Calculated properties

Compound & Symmetry & Case & Theory & Result & experiment \\
\hline
LaYO$_3$ & P2/c & - & GGA-PBEsol & mass density 6.284 g/cm^3; mean nearest-neighbor separation 2.277 Å; a-axis length 5.891 Å; b lattice parameter 7.521 Å; cell length c 6.581 Å; lattice parameter β (conventional cell) 90.95 degrees & - \\
InTlF$_6$ & R$\bar{3}$ & - & HSE & mass density 5.397 g/cm^3; mean nearest-neighbor separation 2.092 Å; a-axis length 5.593 Å; cell length c 14.76 Å; average Tl-site bond length (6 nearest neighbors) 2.160 Å & - \\
ZrMoSn$_2$S$_8$ & C2/m & - & r²SCAN & mass density 4.051 g/cm^3; mean nearest-neighbor separation 2.490 Å; a-axis length 12.62 Å; b lattice parameter 7.413 Å; cell length c 7.130 Å; lattice parameter β (conventional cell) 123.1 degrees & - \\
TiNb$_2$Ru$_4$Al & R3m & 50% unlike-species pairs, R3m ordering & r²SCAN & mass density 9.315 g/cm^3; mean nearest-neighbor separation 2.634 Å & - \\
K$_2$ZnSe$_2$ & Ibam & - & r²SCAN & mass density 3.405 g/cm^3; mean nearest-neighbor separation 2.828 Å; a-axis length 6.915 Å; b lattice parameter 13.19 Å; cell length c 6.450 Å; average Zn-site bond length (4 nearest neighbors) 2.496 Å & a = 6.928 Å (powder XRD, on the paper's own axes) \\
Ba$_2$RhAu & R3m & - & r²SCAN & mass density 6.124 g/cm^3; mean nearest-neighbor separation 3.003 Å; a-axis length 4.610 Å; cell length c 25.39 Å; average Rh-site bond length (3 nearest neighbors) 2.662 Å & - \\
P$_2$S$_3$ & Pnma & - & r2SCAN+D3(BJ) & mass density 2.581 g/cm^3; mean nearest-neighbor separation 2.133 Å; a-axis length 10.89 Å; b lattice parameter 3.327 Å; cell length c 11.23 Å; P-site bond distance averaged over the first neighbor shell 2.305 Å & - \\
LaRu$_2$Ge & Cmcm & - & GGA-PBEsol & mass density 8.911 g/cm^3; mean nearest-neighbor separation 2.578 Å; a-axis length 4.331 Å; b lattice parameter 16.59 Å; cell length c 4.292 Å; average Ge-site bond length (5 nearest neighbors) 2.467 Å & - \\
PdCu & R$\bar{3}$m & - & r²SCAN & mass density 10.52 g/cm^3; mean nearest-neighbor separation 2.631 Å; a-axis length 2.705 Å; cell length c 12.70 Å; smallest separation between any palladium atom and another atom 2.631 Å & - \\
Mg$_2$ZrCu$_4$Ge & P4/mmm & - & r²SCAN & mass density 6.338 g/cm^3; mean nearest-neighbor separation 2.697 Å; a-axis length 4.203 Å; cell length c 6.920 Å; average Cu-site bond length (14 nearest neighbors) 2.899 Å & - \\
Hf8Ta & I4/mmm & - & r²SCAN & mass density 13.61 g/cm^3; mean nearest-neighbor separation 3.107 Å; a-axis length 9.413 Å; cell length c 4.431 Å; average Hf-site bond length (14 nearest neighbors) 3.320 Å & - \\
Pt$_2$Ni$_9$Ge & I4/mmm & 56% unlike-species pairs, I4/mmm ordering & r²SCAN & mass density 11.78 g/cm^3; mean nearest-neighbor separation 2.520 Å; a-axis length 5.098 Å; cell length c 21.50 Å & - \\
NbMoO5 & Pmma & - & r²SCAN & mass density 5.166 g/cm^3; mean nearest-neighbor separation 1.898 Å; a-axis length 7.448 Å; b lattice parameter 3.812 Å; cell length c 6.087 Å; average Nb-site bond length (6 nearest neighbors) 1.976 Å & - \\
ordered Hg$_{0.6}$Zn$_{0.4}$Se$_{0.4}$Te$_{0.6}$ & Imm2 & - & r²SCAN & mass density 7.035 g/cm^3; mean nearest-neighbor separation 2.668 Å; a-axis length 4.379 Å; b lattice parameter 4.399 Å; cell length c 31.20 Å; average Hg-site bond length (4 nearest neighbors) 2.795 Å & - \\
NbRu$_4$Ge$_3$ & I4/mmm & - & r²SCAN & mass density 10.42 g/cm^3; mean nearest-neighbor separation 2.636 Å; a-axis length 4.296 Å; cell length c 12.35 Å; average Nb-site bond length (8 nearest neighbors) 2.662 Å & - \\
K$_2$PbMnV$_2$O$_8$ & P$\bar{3}$m1 & - & HSE & mass density 4.654 g/cm^3; mean nearest-neighbor separation 1.918 Å; a-axis length 5.700 Å; cell length c 7.231 Å; average Pb-site bond length (6 nearest neighbors) 2.761 Å & - \\
MnFe$_2$CoNi$_2$ & Pmmm & - & GGA-PBEsol & mass density 8.506 g/cm^3; mean nearest-neighbor separation 2.457 Å; a-axis length 2.633 Å; b lattice parameter 3.242 Å; cell length c 7.845 Å; average Co-site bond length (12 nearest neighbors) 2.496 Å & - \\
NaCd$_2$InS$_4$ & Amm2 & - & GGA-PBEsol & mass density 3.991 g/cm^3; mean nearest-neighbor separation 2.462 Å & - \\
Pb$_2$BiSbTe$_5$ & P1 & - & r²SCAN & mass density 6.949 g/cm^3; mean nearest-neighbor separation 2.973 Å; a-axis length 7.820 Å; b lattice parameter 7.937 Å; cell length c 11.88 Å; average Pb-site bond length (6 nearest neighbors) 3.257 Å & - \\
PtFe$_{15}$ & Pm$\bar{3}$m & - & GGA-PBEsol & mass density 9.336 g/cm^3; mean nearest-neighbor separation 2.434 Å; a-axis length 5.685 Å; average Pt-site bond length (8 nearest neighbors) 2.517 Å & - \\
HfNiGe & P4/nmm & - & r²SCAN & mass density 11.19 g/cm^3; mean nearest-neighbor separation 2.541 Å; a-axis length 3.806 Å; cell length c 6.344 Å; average Hf-site bond length (13 nearest neighbors) 2.996 Å & - \\
TiNi$_4$Sn$_3$ & I4/mmm & - & r²SCAN & mass density 8.850 g/cm^3; mean nearest-neighbor separation 2.635 Å; a-axis length 4.448 Å; cell length c 12.12 Å; Sn-site bond distance averaged over the first neighbor shell 2.852 Å & - \\
P2S2Se & Immm & - & r²SCAN & mass density 3.665 g/cm^3; mean nearest-neighbor separation 2.421 Å; a-axis length 3.496 Å; b lattice parameter 4.913 Å; cell length c 10.82 Å; average P-site bond length (6 nearest neighbors) 2.470 Å & - \\
HfPtO4 & C2/m & - & HSE06+D3 & mass density 9.892 g/cm^3; mean nearest-neighbor separation 2.038 Å; a-axis length 8.709 Å; b lattice parameter 3.187 Å; cell length c 5.416 Å; lattice parameter β (conventional cell) 102.3 degrees & - \\